Within PBE, tetragonal Zr3SnO8 [I-42m, #121] is found to have a mass per unit volume of 6.217 g/cm3, a mean nearest-neighbour (NN) spacing of 2.045 Å, an a of 5.114 Å and a c of 10.63 Å.
cubic CaMgRb2F6 [Fm-3m, #225] (+0.5% strain applied along the [001] axis) was studied in PBE, where its mass per unit volume equals 3.614 g/cm3, its mean nearest-neighbour (NN) spacing equals 2.264 Å, its shortest bond length from F to its first coordination sphere equals 2.036 Å, its d_max from F to its first coordination shell equals 2.281 Å and its ⟨ε⊥⟩ equals -0.109 %.
In the lab, GeBi2Te4 (hexagonal, R-3m) shows a density of 7.54 g/cm³. tetragonal GeBi2Te4 [I-4m2, #119] was studied in PBEsol, where its mass per unit volume equals 7.331 g/cm3, its mean nearest-neighbour (NN) spacing equals 3.002 Å, its a equals 6.135 Å, its c equals 12.05 Å and its mean Bi-site bond distance (CN = 6) equals 3.085 Å.
Within PBEsol, Ag3Br2I [P-6m2] is found to have a mass per unit volume of 6.844 g/cm3, a mean nearest-neighbour (NN) spacing of 2.879 Å, an a of 4.101 Å, a c of 10.17 Å and a mean Ag-site bond distance (CN = 6) of 2.913 Å.
In the lab, unstrained MnAl2O4 (spinel, Fd-3m) shows a density of 4.03 g/cm³ (X-ray density, from cell of artificial compound). Within r²SCAN, MnAl2O4 spinel ((001) in-plane biaxial strain of -0.8%) is found to have a mass per unit volume of 4.210 g/cm3, a mean nearest-neighbour (NN) spacing of 1.926 Å, a shortest bond length from Al to its first coordination sphere of 1.914 Å, a d_max from Al to its first coordination shell of 1.929 Å and a lattice strain Δd/d0 of the (001) planes of 0.966 %.
Within PBEsol, ZnCr2O2Se2 [Cm] (spins alternating (010) planes) is found to have a mass per unit volume of 5.519 g/cm3 and a mean nearest-neighbour (NN) spacing of 2.074 Å.
Measurements on ZnCr2S4 (Fd-3m) find a density of 4.04 g/cm³ (kalininite) and a = 9.983 Å (cubic spinel, powder, 300 K, X-ray diffraction). Within PBEsol, spinel ZnCr2S4 [Fd-3m, #227] is found to have a mass per unit volume of 4.099 g/cm3, a mean nearest-neighbour (NN) spacing of 2.332 Å, an a of 9.880 Å and a mean Cr-site bond distance (CN = 6) of 2.373 Å.
monoclinic Pb2SnTiO6 [Pm, #6] was studied in PBE, where its mass per unit volume equals 8.166 g/cm3, its mean nearest-neighbour (NN) spacing equals 2.060 Å, its a equals 4.286 Å, its b lattice parameter equals 4.023 Å, its c equals 7.984 Å and its conventional-cell β equals 90.22 deg.
Ni3ZnB [Pm-3m] was studied in PBE, where its mass per unit volume equals 7.552 g/cm3, its mean nearest-neighbour (NN) spacing equals 2.065 Å, its a equals 3.814 Å and its mean B-site bond distance (CN = 6) equals 1.907 Å.
Within PBE+D3(BJ), monoclinic Cd2Zr2P3Cl3 [C2/m, #12] is found to have a mass per unit volume of 4.488 g/cm3, a mean nearest-neighbour (NN) spacing of 2.576 Å, an a of 17.80 Å, a b lattice parameter of 3.747 Å, a c of 6.765 Å and a conventional-cell β of 95.82 deg.
Within rev-vdW-DF2, monoclinic Sn4SSe3 [Pm, #6] is found to have a mass per unit volume of 5.804 g/cm3, a mean nearest-neighbour (NN) spacing of 2.741 Å, an a of 4.437 Å, a b lattice parameter of 4.154 Å, a c of 11.55 Å and a conventional-cell β of 90.08 deg.
Within PBEsol, monoclinic HfW2VO8 [P2/m, #10] is found to have a mass per unit volume of 8.860 g/cm3, a mean nearest-neighbour (NN) spacing of 1.974 Å, an a of 4.669 Å, a b lattice parameter of 3.143 Å, a c of 9.263 Å and a conventional-cell β of 90.42 deg.
Within PBE, rhombohedral Ga3Al2As4P [R3m, #160] is found to have a mass per unit volume of 4.278 g/cm3, a mean nearest-neighbour (NN) spacing of 2.450 Å, an a of 4.026 Å, a c of 49.26 Å and a mean P-site bond distance (CN = 4) of 2.427 Å.
Experiment gives WN (phase not stated) a density of 15940 kg/m³. Within PBEsol, hexagonal WN [P-62m, #189] is found to have a mass per unit volume of 15.23 g/cm3, a mean nearest-neighbour (NN) spacing of 2.027 Å, an a of 5.072 Å, a c of 2.904 Å and a mean radius of the first coordination shell around the tungsten site of 2.105 Å.
In the lab, TiB2 (P6/mmm) shows a density of 4.5 g/cm³ (hexagonal, hP3) and a = 3.027, c = 3.23 Å (polycrystal, X-ray diffractometry). AlB2-type TiB2 was studied in PBEsol, where its mass per unit volume equals 4.589 g/cm3, its mean nearest-neighbour (NN) spacing equals 1.949 Å, its a equals 3.019 Å, its c equals 3.186 Å and its mean Ti-site bond distance (CN = 12) equals 2.361 Å.
In the lab, Ta3Ge (Fe3P type, I-4) shows a density of 14.83 g/cm³ (X-ray density, X-ray powder diffraction). Within PBEsol, Ta3Ge [Pm-3m] is found to have a mass per unit volume of 15.17 g/cm3, a mean nearest-neighbour (NN) spacing of 2.877 Å, an a of 4.069 Å and a mean Ta-site bond distance (CN = 12) of 2.877 Å.
Within r²SCAN, tetragonal Ca2HfZrO6 [P4/mmm, #123] is found to have a mass per unit volume of 5.383 g/cm3, a mean nearest-neighbour (NN) spacing of 2.213 Å, an a of 4.097 Å, a c of 8.195 Å and a mean Ca-site bond distance (CN = 12) of 2.897 Å.
trigonal Ir2NiGe2Si [P3m1, #156] was studied in PBEsol, where its mass per unit volume equals 12.13 g/cm3, its mean nearest-neighbour (NN) spacing equals 2.497 Å, its a equals 4.086 Å, its c equals 5.836 Å and its mean Ir-site bond distance (CN = 14) equals 2.897 Å.
Within PBEsol, tetragonal Sn2Pb3Ge5 [I-4m2, #119] is found to have a mass per unit volume of 6.686 g/cm3, a mean nearest-neighbour (NN) spacing of 2.690 Å, an a of 4.409 Å, a c of 31.23 Å and a mean Pb-site bond distance (CN = 4) of 2.724 Å.
As measured, Li2O (Fm-3m) has a density of 2.013 g/cm³ (given as specific gravity). Within PBEsol, cubic Li2O [Pn-3m, #224] is found to have a mass per unit volume of 1.394 g/cm3, a mean nearest-neighbour (NN) spacing of 1.795 Å, an a of 4.144 Å and a mean Li-site bond distance (CN = 2) of 1.795 Å.
tetragonal AlNbO4 [P-4m2, #115] was studied in r²SCAN, where its mass per unit volume equals 5.176 g/cm3, its mean nearest-neighbour (NN) spacing equals 1.896 Å, its a equals 3.380 Å, its c equals 5.165 Å and its mean Al-site bond distance (CN = 4) equals 1.896 Å.
Within PBEsol, rhombohedral CSi4 [R3m, #160] is found to have a mass per unit volume of 2.631 g/cm3, a mean nearest-neighbour (NN) spacing of 2.081 Å, an a of 3.482 Å, a c of 44.83 Å and a mean C-site bond distance (CN = 4) of 2.038 Å.
Within PBEsol, orthorhombic TaNbN2 [Amm2, #38] (Amm2 ordering, 42% unlike pairs) is found to have a mass per unit volume of 11.77 g/cm3, a mean nearest-neighbour (NN) spacing of 2.210 Å, an a of 5.731 Å, a b lattice parameter of 2.930 Å and a c of 15.22 Å.
Within PBEsol, cubic ErYZnCd [F-43m, #216] is found to have a mass per unit volume of 7.638 g/cm3, a mean nearest-neighbour (NN) spacing of 3.129 Å, an a of 7.227 Å and a mean Zn-site bond distance (CN = 8) of 3.129 Å.